Simulation summary

Formula	Symmetry	System	Theory	Result	lab value
Sc3ZrN	P63/mmc	-	r²SCAN	density 4.11 g/cm³; energy above competing phases 75 meV/atom; cohesive energy 5.32 eV/atom; states at Fermi level 0.57 per eV per atom	-
potassium cyanide	Pmmn	(101) slab	r²SCAN	surface energy 0.13 J/m²	-
Bi2SnO6	P-31c	-	r²SCAN	density 8.13 g/cm³; energy above competing phases 53 meV/atom; cohesive energy 4.08 eV/atom	-
diboron trisulfide	Cc	-	r²SCAN	volume 39.0 Å³ per atom	B2S3 (P21/c): volume 20.04 Å³/atom (diffraction)